DFT results

Q: What does DFT-r2SCAN give for a Pt-on-Co substitution (Pt_Co) in C15 TiCo2 in Fd-3m (1 of 16 replaced)?
A: The lattice constant a is 6.632 Å, the mean distance from the doped site to its 6 nearest neighbours is 2.437 Å and the change in volume per atom is 2.445 %.

When YbSn3 (Pm-3m) is measured, a = 4.683 Å (diffraction).
Task: estimate the DFT-r2SCAN result for YbSn3 in Pm-3m.
Answer: lattice constant a 4.680 Å, density 8.573 g/cm³, mean distance to the nearest neighbour 3.309 Å and shortest distance between two atoms 3.309 Å

Task: estimate the DFT-r2SCAN result for a C-on-N substitution (C_N) (site 5 of 6) in GaAl5N6 in P3m1 (x_C = 16.7%).
Answer: lattice constant a 3.121 Å, lattice constant c 15.41 Å, mean distance from the doped site to its 4 nearest neighbours 1.990 Å and change in volume per atom 2.537 %

Task: estimate the DFT-r2SCAN result for W substituting for Ti in TiS in P-6m2 (1 in 18).
Answer: lattice constant a 3.265 Å, lattice constant c 3.201 Å, mean distance from the doped site to its 6 nearest neighbours 2.475 Å and change in volume per atom -0.368 %

Q: What does r²SCAN+D3(BJ) give for Sc substituting for In (site 1 of 2) in ε-InSe in P-6m2 (1 in 16)?
A: The lattice constant a is 4.037 Å, the lattice constant c is 16.75 Å, the mean distance from the doped site to its 4 nearest neighbours is 2.661 Å and the change in volume per atom is -0.073 %.

Q: What does DFT-PBEsol give for Cr5Pt3 in Cmmm (remark: doubtful)?
A: The lattice constant a is 7.313 Å, the lattice constant b is 7.638 Å and the lattice constant c is 3.808 Å.

Q: What does DFT-r2SCAN give for a B-on-C substitution (B_C) in Hf3CP in Cmcm (1 of 6 replaced)?
A: The lattice constant a is 3.425 Å, the lattice constant b is 10.88 Å, the lattice constant c is 8.588 Å, the mean distance from the doped site to its 6 nearest neighbours is 2.322 Å and the change in volume per atom is 0.820 %.

Q: What does DFT-r2SCAN give for Mg substituting for Mn in Mn2B in I4/mcm (1 in 16) (remark: doubtful)?
A: The lattice constant a is 5.129 Å, the lattice constant c is 4.246 Å, the mean distance from the doped site to its 15 nearest neighbours is 2.547 Å and the change in volume per atom is 8.831 %.

Q: What does DFT-r2SCAN give for a Si-on-P substitution (Si_P) in CsGaP in Immm (1 of 10 replaced)?
A: The lattice constant a is 3.885 Å, the lattice constant b is 9.574 Å, the lattice constant c is 10.77 Å, the mean distance from the doped site to its 2 nearest neighbours is 2.324 Å and the change in volume per atom is 0.848 %.

Task: estimate the DFT-r2SCAN result for a Zn-on-Bi substitution (Zn_Bi) in LiSn2BiSe4 in P2/m (1 of 4 replaced).
Answer: lattice constant a 7.175 Å, lattice constant b 4.142 Å, lattice constant c 7.234 Å, mean distance from the doped site to its 6 nearest neighbours 2.763 Å and change in volume per atom -2.052 %

Q: What does DFT-r2SCAN give for In3Al2P3Sb2 in Cm?
A: The lattice constant a is 7.334 Å, the lattice constant b is 4.246 Å, the lattice constant c is 17.56 Å, the density is 4.507 g/cm³, the mean distance to the nearest neighbour is 2.537 Å and the mean distance from In to its 4 nearest neighbours is 2.635 Å.

Q: What does DFT-PBEsol give for a Br-on-Se substitution (Br_Se) (site 3 of 5) in Pb8Sn2Se5Te5 in P1 (1 of 10 replaced)?
A: The lattice constant a is 4.467 Å, the lattice constant b is 7.633 Å, the lattice constant c is 18.13 Å, the mean distance from the doped site to its 6 nearest neighbours is 3.217 Å and the change in volume per atom is 0.730 %.

Q: What does DFT-r2SCAN give for LiScPdSn in F-43m?
A: The lattice constant a is 6.494 Å, the density is 6.718 g/cm³, the mean distance to the nearest neighbour is 2.812 Å and the shortest distance between two atoms is 2.812 Å.

Task: estimate the DFT-r2SCAN result for La2HfO5 in Cmcm.
Answer: lattice constant a 4.194 Å, lattice constant b 12.03 Å and lattice constant c 11.14 Å

Task: estimate the DFT-r2SCAN result for a Ni-on-Co substitution (Ni_Co) in V2Mn3CoSi2 in R3m (1 of 4 replaced).
Answer: lattice constant a 3.961 Å, lattice constant c 19.39 Å, mean distance from the doped site to its 8 nearest neighbours 2.456 Å and change in volume per atom 0.212 %

Task: estimate the DFT-r2SCAN result for Cd substituting for In (next to 1 Ag, 6 In and 4 Ni) in Ni5AgIn9 in P31m (5.56% Cd).
Answer: lattice constant a 7.654 Å, lattice constant c 5.401 Å, mean distance from the doped site to its 11 nearest neighbours 2.953 Å and change in volume per atom -0.120 %

Q: What does DFT-r2SCAN give for a Hg-on-In substitution (Hg_In) (site 3 of 5) in In5Ga2P3Sb4 in Cm (1 of 15 replaced)?
A: The lattice constant a is 7.495 Å, the lattice constant b is 4.331 Å, the lattice constant c is 25.40 Å, the mean distance from the doped site to its 4 nearest neighbours is 2.739 Å and the change in volume per atom is -0.392 %.

Task: estimate the DFT-r2SCAN result for a Se-on-P substitution (Se_P) (site 1 of 2) in Sr3Al2P4 in C2/c (1 of 16 replaced).
Answer: lattice constant a 13.22 Å, lattice constant b 10.20 Å, lattice constant c 6.687 Å, mean distance from the doped site to its 2 nearest neighbours 2.586 Å and change in volume per atom 0.418 %

Q: What does DFT-r2SCAN give for AgCu2 in P-3m1?
A: The lattice constant a is 2.720 Å and the lattice constant c is 6.377 Å.

Q: What does DFT-r2SCAN give for an Ag-on-Au substitution (Ag_Au) (5-fold site) in Ba2Au3CuAs4 in C222 (1 of 9 replaced)?
A: The lattice constant a is 6.556 Å, the lattice constant b is 6.581 Å, the lattice constant c is 10.45 Å, the mean distance from the doped site to its 5 nearest neighbours is 2.678 Å and the change in volume per atom is 0.094 %.

Q: What does DFT-r2SCAN give for CaGa4O7 in C2/c?
A: The lattice constant a is 13.11 Å, the lattice constant b is 9.120 Å, the lattice constant c is 5.617 Å and the β of the conventional cell is 104.8 °.

Task: estimate the DFT-r2SCAN result for a Ba-on-K substitution (Ba_K) in KCuC2 in P42/mmc (1 of 8 replaced).
Answer: lattice constant a 4.875 Å, lattice constant c 7.558 Å, mean distance from the doped site to its 8 nearest neighbours 3.058 Å and change in volume per atom -0.370 %

Task: estimate the DFT-HSE06 result for In2GaP2Sb in Cm.
Answer: lattice constant a 13.99 Å, lattice constant b 4.198 Å, lattice constant c 5.972 Å, density 5.044 g/cm³, mean distance to the nearest neighbour 2.494 Å and β of the conventional cell 114.9 °

Task: estimate the r²SCAN+D3(BJ) result for Ta2WMoS8 in P3m1.
Answer: lattice constant a 3.245 Å and lattice constant c 24.58 Å

Task: estimate the DFT-r2SCAN result for a Pt-on-In substitution (Pt_In) in rock-salt indium(III) nitride in Fm-3m (1 of 16 replaced).
Answer: lattice constant a 4.660 Å, mean distance from the doped site to its 6 nearest neighbours 2.211 Å and change in volume per atom -0.140 %

Q: What does DFT-r2SCAN give for ZrPtZnIn in F-43m?
A: The lattice constant a is 6.590 Å, the density is 10.83 g/cm³, the mean distance to the nearest neighbour is 2.854 Å and the shortest distance between two atoms is 2.854 Å.

Experiment gives LaTaO4 (Cmc21) a = 3.935, b = 14.757, c = 5.633 Å (diffraction, on the paper's own axes).
Task: estimate the DFT-HSE06 result for LaTaO4 in Cmc21.
Answer: lattice constant a 3.940 Å, lattice constant b 14.80 Å, lattice constant c 5.637 Å, density 7.758 g/cm³, mean distance to the nearest neighbour 2.019 Å and shortest distance between two atoms 1.897 Å

Task: estimate the DFT-PBEsol result for a Eu-on-Ba substitution (Eu_Ba) (site 2 of 2) in Ba3Hf2BiO9 in P-3 (1 of 9 replaced).
Answer: lattice constant a 5.961 Å, lattice constant c 7.338 Å and change in volume per atom -0.418 %

Q: What does DFT-r2SCAN give for MgBePb2P4 in I-4?
A: The lattice constant a is 5.687 Å, the lattice constant c is 11.63 Å, the density is 5.048 g/cm³, the mean distance to the nearest neighbour is 2.348 Å and the mean distance from Pb to its 4 nearest neighbours is 2.625 Å.

Task: estimate the DFT-r2SCAN result for a S-on-P substitution (S_P) in SrCuP in P63/mmc (1 of 8 replaced).
Answer: lattice constant a 4.084 Å, lattice constant c 8.613 Å, mean distance from the doped site to its 3 nearest neighbours 2.493 Å and change in volume per atom 0.058 %

Task: estimate the DFT-r2SCAN result for a N-on-O substitution (N_O) (site 4 of 5) in BaSrTa2O7 in Immm (1 of 28 replaced).
Answer: lattice constant a 4.009 Å, lattice constant b 7.847 Å, lattice constant c 20.25 Å, mean distance from the doped site to its 2 nearest neighbours 2.039 Å and change in volume per atom 0.290 %

Q: What does DFT-r2SCAN give for a Pb-on-In substitution (Pb_In) in InAl5Sb6 in P3m1 (1 of 4 replaced)?
A: The lattice constant a is 4.415 Å, the lattice constant c is 21.75 Å, the mean distance from the doped site to its 4 nearest neighbours is 2.931 Å and the change in volume per atom is 0.742 %.